K2TaNbO6 (R3m), +2.25% biaxial strain in the (0001) plane by PET-OMat-S (machine-learned potential) → average volume per atom 13.9 Å³/atom
ZrNbN<sub>2</sub> (P-6m2), (0001) biaxial strain, ε = -0.5% by optB88-vdW → average volume per atom 11.4 Å³/atom
rhombohedral WS<sub>2</sub> by GFN1-xTB (tight binding) → average volume per atom 17.0 Å³/atom [measured: volume 17.74 Å³/atom (diffraction)]
Sc<sub>2</sub>GaAl<sub>3</sub>N<sub>6</sub> (Cm), -1% strain applied along the [001] axis by PBEsol → calculated direct gap E<sub>g</sub>,dir 3.098 eV
ScInBN3 (P-3m1) by rev-vdW-DF2 (remark: doubtful: it includes the strain energy of another functional's geometry) → E<sub>f</sub> -0.11 eV per atom
thortveitite-type Zn<sub>2</sub>V<sub>2</sub>O<sub>7</sub>, at 3 GPa by SevenNet-0 (machine-learned potential) → average volume per atom 12.3 Å³/atom [measured: Zn2V2O7 (C2/m) at ambient pressure: volume 12.71 Å³/atom (diffraction)]
rock-salt NaI, at 4 GPa by HSE06 → calculated direct gap E<sub>g</sub>,dir 5.230 eV [measured: NaI (Fm-3m) at ambient pressure: band gap 5.86 eV]
ordered Ga<sub>0.5</sub>Al<sub>0.5</sub>N (P3m1), +2% strain applied along the [11-20] axis by PET-MAD-S 1.6 (machine-learned potential) → E(ε) − E(0) 4.271 meV per atom, uniaxial stress (tension positive) 6.133 GPa